Calculated properties

| formula | symmetry | case | functional | remark | result | expt. |
|---|---|---|---|---|---|---|
| rhombohedral NiCO<sub>3</sub> | R-3c | - | r2SCAN0 | - | a 4.575 Å; unit cell dimension c 14.661 Å | a = 4.598, c = 14.723 Å (calcite type, 299 K, X-ray diffraction) |
| cubic Tl<sub>2</sub>Cd<sub>2</sub>(SO<sub>4</sub>)<sub>3</sub> | P2<sub>1</sub>3 | - | PBE+D3 | D3 may have made this false | a 10.543 Å | a = 10.421 Å (295 K, diffraction) |
| monoclinic Tl<sub>2</sub>Hg<sub>3</sub>Se<sub>4</sub> | C2/c | - | B3LYP | it relaxed far from the starting structure | calculated band gap E<sub>g</sub> 2.64 eV | optical gap = 1.57 eV (at an unstated temperature) |
| gamma′-Ni<sub>3</sub>Al | - | - | DFT-r2SCAN | - | bulk elastic modulus 202 GPa | bulk modulus = 179 GPa (from single-crystal elastic moduli) |
| rhombohedral perovskite CsGeCl<sub>3</sub> | - | - | revPBE+D3 | - | calculated band gap E<sub>g</sub> 1.96 eV | - |
| diamond-cubic Ge | Fd-3m | - | r2SCAN0 | without LO-TO splitting | highest-frequency Γ mode without LO–TO splitting 312 cm⁻¹ | highest zone-centre phonon = 300 cm⁻¹ (at room temperature, by Raman spectroscopy, on intrinsic Ge) |
| cubic BN | F-43m | - | r2SCANh | - | stiffness matrix element C33 841 GPa; stiffness matrix element C44 479 GPa; stiffness matrix element C66 479 GPa | C44 = 480 GPa |
| monoclinic OsO<sub>4</sub> | C2/c | - | HSEsol | - | calculated band gap E<sub>g</sub> 5.06 eV | - |
| β-LiAl | Fd-3m | - | B3LYP | - | a 6.366 Å | a = 6.36 Å (B32 (NaTl type)) |
| orthorhombic RbSb | P2<sub>1</sub>2<sub>1</sub>2<sub>1</sub> | - | HSE06, corrected for spin-orbit coupling | - | calculated band gap E<sub>g</sub> 1.05 eV | band gap = 0.88 eV |
| CuCd(SeO3)2 | P21/c | - | r2SCAN+D4 | - | volume per atom 14.0 Å3/atom | volume = 14.13 Å³/atom (293 K, diffraction) |
| monoclinic Tl<sub>3</sub>CuNb<sub>2</sub>Se<sub>12</sub> | P2<sub>1</sub>/c | - | DFT-r2SCAN | - | ΔE<sub>f</sub> -0.54 eV/atom | - |
| orthorhombic CaZn<sub>2</sub> | Imma | - | r2SCAN+rVV10 | - | a 4.518 Å; cell length b 7.293 Å; unit cell dimension c 7.390 Å | a = 4.591, b = 7.337, c = 7.667 Å (on the paper's own axes) |
| hexagonal Laves phase GdRu<sub>2</sub> | - | - | rev-vdW-DF2 | - | spin magnetic moment of Gd 6.97 μB; spin magnetic moment of Ru 0.13 μB | - |
| orthorhombic CsGeB<sub>3</sub>O<sub>7</sub> | Pna2<sub>1</sub> | r2SCAN-optimized structure | G0W0@r2SCAN, plus r2SCAN's shift by spin-orbit coupling | - | calculated minimum vertical gap between the valence and conduction bands 8.32 eV | band gap = 5.76 eV |
| HoNiSb | F-43m | - | r2SCAN+rVV10 | - | a 6.260 Å | a = 6.262 Å (powder) |
| BaMn2Sb2 | I4/mmm | - | revPBE | in its own antiferromagnetic order | magnetization M 0.00 Bohr magnetons per atom | - |
| ordered chalcopyrite ZnSnP<sub>2</sub> | - | - | vdW-DF-cx | - | ΔE<sub>f</sub> -0.17 eV/atom | formation enthalpy = -86.6 kJ/mol |
| orthorhombic CsPbBr<sub>3</sub> | - | - | AM05 | - | volume per atom 40.6 Å3/atom | volume = 39.83 Å³/atom (diffraction) |
| Na3Sn2ClF6 | R-3c | on the r2SCAN structure | G0W0@PBE | - | calculated minimum vertical gap between the valence and conduction bands 5.65 eV | - |
| cubic USi<sub>3</sub> | Pm-3m | - | PET-OMat (a learned potential that was trained on PBE), at its own relaxed structure and not DFT's | - | volume per atom 16.2 Å3/atom | volume = 16.44 Å³/atom (diffraction) |
| zinc-blende InP | F-43m | - | DFT-PBE | - | bulk elastic modulus 60 GPa | bulk modulus = 71 GPa (cubic) |
| B2 LaMg | Pm-3m | - | DFT-HSE06 | - | volume per atom 31.6 Å3/atom | volume = 31.29 Å³/atom (diffraction) |
| rhombohedral BiFeO<sub>3</sub> | R3c | - | vdW-DF2 | - | ΔE<sub>f</sub> -1.46 eV/atom | - |